Computed values

Crystal  Symmetry  Case  measured  Functional  Remark  Result
Zn₃Ti  P4/mmm  -  -  DFT-r2SCAN  -  density of states within about 0.2 eV of the Fermi level 0.513 states/eV per atom; Drude plasma energy (mean over directions) 5.651 eV; Drude plasma energy (in the basal plane) 5.803 eV; Drude plasma energy (along c) 5.334 eV; resistivity times mean free path, ρλ (mean over directions) 9.736 10⁻¹⁶ Ω m²; resistivity times mean free path, ρλ (in the basal plane) 8.968 10⁻¹⁶ Ω m²
Pd₃IrSc₄  P4/mmm  -  -  r²SCAN+SOC  -  formation energy -0.98 eV/atom
BiBa₂KO₅  Immm  (010) plane strained biaxially by -3%, remaining dimensions unchanged  -  DFT-PBEsol  -  mean electronic relative permittivity 4.293; long-wavelength refractive index (mean over directions) 2.072
Au₂MgSiSSe₃  Cm  -  -  DFT-r2SCAN  -  formation energy -0.49 eV/atom
InLiO₂  P3m1  cell parameters taken from LiTlO₂  InLiO2 (I41/amd): optical gap = 4.0 eV (from a Tauc plot, at an unstated temperature, by diffuse reflectance, on a powder)  DFT-r2SCAN  -  theoretical band gap 2.51 eV
NaGe₂H₃O₅  P1  -  -  DFT-PBEsol  -  volume 13.5 Å³/atom
GaKO₂  Pna2₁  cell parameters taken from KAlO₂  -  MACE-MPA-0+D3(BJ) (machine-learned potential)  without LO-TO splitting  highest zone-center phonon 782 cm-1
Cd₂MgBeTe₂Se₂  Cmm2  -  -  DFT-r2SCAN  -  mean distance from Se to its 4 nearest neighbours 2.569 Å
AgHfZn4  P6/mmm  -  -  DFT-r2SCAN  -  formation energy -0.15 eV/atom
Pb₃CdSeTe₃  R3m  -  -  DFT-r2SCAN  -  density 7.831 g/cm³; mean distance to the nearest neighbour 3.122 Å; lattice constant a 4.479 Å; lattice constant c 43.78 Å; mean distance from the Cd site to its 6 nearest neighbours 3.070 Å
GaPtCaBa  R3m  -  -  DFT-r2SCAN  doubtful  mean Fermi velocity 3.329 10⁵ m/s
AgSnF6  P-1  -  -  DFT-PBEsol  -  lowest optical phonon at the zone centre (negative if imaginary) 67.44 cm⁻¹
SrCa2Ga4  Immm  -  -  DFT-r2SCAN  doubtful: two programs disagree under PBEsol  longest distance from Ga to its first shell of neighbours 2.523 Å
AlGaB₂Sb₄  Pmm2  +2% equibiaxial strain in (001)  -  optPBE-vdW  -  energy relative to the unstrained cell 6.625 meV/atom; mean in-plane stress, positive in tension 2.119 GPa
ZnY2Sc  P4/mmm  -  -  DFT-PBEsol  -  resistivity times mean free path, ρλ (mean over directions) 14.57 10⁻¹⁶ Ω m²; resistivity times mean free path, ρλ (in the basal plane) 11.88 10⁻¹⁶ Ω m²; resistivity times mean free path, ρλ (along c) 26.63 10⁻¹⁶ Ω m²; Poisson's ratio (Hill average) 0.268; longitudinal speed of sound in a polycrystal 4.372 km/s; transverse speed of sound in a polycrystal 2.463 km/s
Hg₈S₇Se  P3m1  -  -  DFT-HSE06  doubtful: it includes the strain energy of another functional's geometry  formation energy -0.22 eV/atom